Q: What does PBE0@PBE give for a (10-10) slab of MgTe [P6_3mc] (4.0 Å slab)?
A: The calculated smallest direct gap is 4.315 eV.
In experiments on bulk MgTe (F-43m), the band gap is 3.6 eV.

Q: What does HSE06@PBE give for a (001) slab of rock-salt PbTe [Fm-3m] (9.8 Å slab)?
A: The calculated smallest direct gap is 1.234 eV.
Experimentally, bulk PbTe (rocksalt, Fm-3m) has a smallest direct gap of 0.32 eV (300 K).